Simulation summary

r2SCAN predicts that a neutral N interstitial in δ-MoN (P63mc) (32-atom cell) has a density of states within about 0.4 eV of the Fermi level of 0.379 states/eV per atom.

As measured, CuI (F-43m) has an ionisation energy of 6 eV (photoemission threshold). HSE03 gives the (110) facet of γ-copper monoiodide (6.3 Å film) an ionization potential of 5.6 eV.

EAM (force field) gives the (101) surface of θ-Al2Cu (I4/mcm) (3.8 Å film) a surface energy of 1.3 J/m².

PBE predicts that IrNi2Cu2Al5 (Cm) has a density of states within about 0.4 eV of the Fermi level of 0.369 states/eV per atom.

PBE predicts that a Zn atom occupying an Al lattice site (site 1 of 2) in D022 tantalum trialuminide (I4/mmm) (3.7% Zn) has a density of states within about 0.4 eV of the Fermi level of 0.194 states/eV per atom.

PET-OMat-S (machine-learned potential) predicts that the (001) facet of FePtSi2 (P2_1) (4.7 Å film) has a surface energy of 0.9 J/m².

PBEsol predicts that a neutral Hf-on-La antisite in LaYHf2O7 (Imma) (44-atom cell) has a mean outward shift of the defect site's first shell of neighbours of -0.219 Å and a largest shift of a host atom of 0.266 Å.

rev-vdW-DF2 predicts that a slab cut parallel to the (001) plane of VPt2 (about 13 Å thick, with Ni for the outermost Pt) (remark: doubtful) has a work function of 5.0 eV.

Measurements on MgO (Fm-3m) find an electron affinity of 1 eV. r2SCAN gives the (001) facet of magnesium monoxide (Fm-3m) (4.2 Å film) an electron affinity of 1.5 eV.

vdW-DF-cx gives GeCSi6O16 (P-4) (remark: doubtful: it includes the strain energy of another functional's geometry) an energy of mixing from GeSi3O8 and CSi3O8 in the P-4 structure of -1.176 meV/atom.

PBEsol gives a neutral Mo vacancy in TaWMo2 (Fm-3m) (32-atom cell) a mean outward shift of the defect site's first shell of neighbours of -0.043 Å and a largest shift of a host atom of 0.093 Å.

In the lab, bulk SnSe2 (CdI2 type (C6), P-3m1) shows a smallest direct gap of 1.62 eV (direct transition, optical absorption). LDA gives a freestanding sheet of 1T-stannic selenide (1 layer) a theoretical smallest direct gap of 0.987 eV.

In experiments on TaPbSe2 (P-6m2), the volume is 23.96 Å³/atom (diffraction). PBEsol predicts that TaPbSe2 (P-6m2) has a volume of 24 Å³ per atom.

rev-vdW-DF2 predicts that ordered WS1.5Se0.5 (Cm) has a lattice constant a of 12.70 Å, a lattice constant b of 3.206 Å, a lattice constant c of 5.547 Å, a density of 8.064 g/cm³, a mean distance to the nearest neighbour of 2.436 Å and a β of the conventional cell of 98.22 °.

Experimentally, bulk InGaS3 (P61) has a band gap of 2.73 eV (imaging spectroscopic ellipsometry). PBE0@PBE predicts that the (11-20) facet of InGaS3 (R3c) (12.7 Å film) has a theoretical band gap of 3.2 eV.

PET-OMat-S (machine-learned potential) predicts that a neutral Zr vacancy in HfZrH4 (C2/m) (24-atom cell, from the pure elements) has a formation energy of 2.4 eV.

PBE predicts that an Al atom occupying a Sc lattice site in YSc2N3 (C2/m) (1 in 10) (remark: doubtful: it includes the strain energy of another functional's geometry) has a substitution energy of 2.5 eV.

PBEsol gives the (110) surface of chalcopyrite CuAlS2 (I-42d) (7.4 Å film) a surface energy of 0.6 J/m².

PBE predicts that K3Zn2HgSb3 (R32) has a density of 4.396 g/cm³, a mean distance to the nearest neighbour of 3.026 Å, a lattice constant a of 8.087 Å, a lattice constant c of 16.29 Å, a mean distance from Hg to its 3 nearest neighbours of 2.817 Å and a mean distance from Zn to its 3 nearest neighbours of 2.637 Å.

PBE gives Ge substituting for N in nitratine (NaNO3) (R-3c) (1 in 6) a net spin moment of the cell of 0.997 μB and a largest spin moment on one atom of 0.225 μB.

PBEsol gives Li3TlTe3 (Pm-3m) a volume of 30 Å³ per atom.

PET-OMat-S (machine-learned potential) predicts that HfTiGe2O8 (Immm) has an energy of mixing from HfGeO4 and TiGeO4 in the Cmmm structure of 3.722 meV/atom.

GFN1-xTB (tight binding) predicts that Ga2Al2NAsP2 (Cm) has a volume of 19 Å³ per atom.

PBE gives an Al atom occupying a Zn lattice site in zinc-blende ZnO (1 in 16) (remark: doubtful) a substitution energy of -3.1 eV.